Computed values

N3OZr4 in Cmmm, #65 was studied in r²SCAN, where its atomic volume equals 12.1 Å³ per atom.

Within r²SCAN, Co14FeGa in Cmmm, #65 is found to have an atomic volume of 11.2 Å³ per atom.

Within r²SCAN, Ag4In4O32Se7W in Cm, #8 is found to have an atomic volume of 14.8 Å³ per atom.

In experiments on BaMg(CO3)2 (R32), the volume is 12.19 Å³/atom (diffraction). norsethite barium magnesium carbonate in R-3c, #167 was studied in HSE, where its atomic volume equals 12.4 Å³ per atom.